DFT results

We ran PBE on DyMn4Sb12 (space group Im-3) and found that its volume per atom is 24 Å3/atom.

We ran r2SCAN on NiAs-type CuSn (+1% [0001] uniaxial strain) and found that its volume per atom is 19 Å3/atom. In experiments on unstrained CuSn (P63/mmc), the volume is 19.33 Å³/atom (diffraction).